First-principles data

HISS run on Ta2RuCo5 (space group Cmmm), Nb substituting for Ta, 1 in 8 finished: average DOS within approximately ±0.4 eV of the Fermi level = 0.242 states/eV per atom
HSE12 run on Nb4O5 (space group P42/nmc), F incorporated on the O sublattice (site 1 of 2), sublattice concentration 1/20 finished: average DOS within approximately ±0.4 eV of the Fermi level = 0.115 states/eV per atom
HSE12s+SOC run on Li3LaNb4O12 (space group Im-3) finished: average DOS within approximately ±0.4 eV of the Fermi level = 0.163 states/eV per atom
r2SCAN run on CaScSe2 (space group P4/nmm), neutral interstitial C atom, supercell of 32 atoms finished: average DOS within approximately ±0.4 eV of the Fermi level = 0.308 states/eV per atom
vdW-DF-C09 run on V3Au2 (space group I4/mmm), neutral V vacancy (8-fold site), 25-atom cell finished: average DOS within approximately ±0.4 eV of the Fermi level = 0.882 states/eV per atom
PBEsol run on Ti2PdZn (space group F-43m), Mn substituting for Ti (next to 4 Pd and 4 Ti), 1 in 16 finished: average DOS within approximately ±0.4 eV of the Fermi level = 0.875 states/eV per atom, degree of spin polarisation around EF = 53.94 %, M_tot per cell = 19.03 μ_B, maximum spin magnetic moment on a single atom = 3.431 μ_B
PBEsol run on ScCoGa3 (space group Pm-3m) finished: average DOS within approximately ±0.4 eV of the Fermi level = 0.472 states/eV per atom
SCAN run on MgScIrPt (space group P4mm), neutral Ir vacancy, supercell of 32 atoms finished: average DOS within approximately ±0.4 eV of the Fermi level = 0.286 states/eV per atom
PBEsol run on Sr2CaAu (space group Pnma) finished: average DOS within approximately ±0.4 eV of the Fermi level = 0.930 states/eV per atom
HSEsol run on Ca5Au2Sn (space group Fmmm), Zn incorporated on the Au sublattice, sublattice concentration 1/8 finished: average DOS within approximately ±0.4 eV of the Fermi level = 0.454 states/eV per atom
r2SCAN run on Nb3WAl2C2 (space group P3m1), Si incorporated on the C sublattice (next to 6 Nb), sublattice concentration 1/8 finished: average DOS within approximately ±0.4 eV of the Fermi level = 0.374 states/eV per atom
WC run on L10 CoPt (space group P4/mmm) finished: average DOS within approximately ±0.4 eV of the Fermi level = 1.177 states/eV per atom, degree of spin polarisation around EF = -57.54 %, maximum spin magnetic moment on a single atom = 1.845 μ_B; vs expt.: ordered moment = 1.7 μB (for Co, on a powder)
BLYP run on Sc3Hf2Ti3N8 (space group C2/m) finished: average DOS within approximately ±0.4 eV of the Fermi level = 0.355 states/eV per atom
r2SCAN run on LaPdCd (space group P31m), Li incorporated on the Pd sublattice (next to 3 Cd and 6 La), sublattice concentration 1/9 finished: average DOS within approximately ±0.4 eV of the Fermi level = 0.710 states/eV per atom
r2SCAN run on VCr2Mn3 (space group P4/mmm), neutral Mn antisite on the vanadium site, supercell of 24 atoms (remark: doubtful: the cells may be in different spin or electronic states, so their differences needn't come from the stated change) finished: average DOS within approximately ±0.4 eV of the Fermi level = 0.795 states/eV per atom, M_tot per cell = 8.634 μ_B
optB88-vdW run on Ta3Fe (space group Pm-3n), Ti incorporated on the Ta sublattice, sublattice concentration 1/24 finished: average DOS within approximately ±0.4 eV of the Fermi level = 0.810 states/eV per atom
PBEsol run on C40 TaSi2 (space group P6422), Re substituting for Ta, 1 in 18 finished: average DOS within approximately ±0.4 eV of the Fermi level = 0.296 states/eV per atom
HSE06 run on WMoGeSi3 (space group Cmcm) finished: average DOS within approximately ±0.4 eV of the Fermi level = 0.070 states/eV per atom
vdW-DF-C09 run on Au4InP10 (space group R3m), neutral interstitial N atom, supercell of 30 atoms finished: average DOS within approximately ±0.4 eV of the Fermi level = 0.235 states/eV per atom
HSE06 run on Ba3Pt4Sn4 (space group I-43m) finished: average DOS within approximately ±0.4 eV of the Fermi level = 0.525 states/eV per atom, shear modulus (VRH average) = 10.45 GPa, aggregate Young's modulus Y (VRH) = 29.94 GPa, elastic stiffness coefficient c11 = 115.2 GPa, elastic stiffness coefficient c12 = 52.36 GPa, elastic stiffness coefficient c44 = 3.90 GPa
r2SCAN run on NbAuAl (space group I4mm), neutral Au vacancy, supercell of 27 atoms finished: average DOS within approximately ±0.4 eV of the Fermi level = 0.462 states/eV per atom
LDA run on MnFeNi6 (space group P4/mmm), Co incorporated on the Ni sublattice (site 5 of 5), x_Co = 8.33% finished: average DOS within approximately ±0.4 eV of the Fermi level = 1.005 states/eV per atom, degree of spin polarisation around EF = -9.84 %, M_tot per cell = 19.47 μ_B, maximum spin magnetic moment on a single atom = 2.929 μ_B
TPSS run on Ta4AlC3 MAX phase, Zr incorporated on the Al sublattice, x_Zr = 25% finished: average DOS within approximately ±0.4 eV of the Fermi level = 0.361 states/eV per atom
HSE06 run on Sr4Zn3Si (space group Pmm2), neutral Zn vacancy (site 3 of 3), supercell of 32 atoms finished: average DOS within approximately ±0.4 eV of the Fermi level = 0.595 states/eV per atom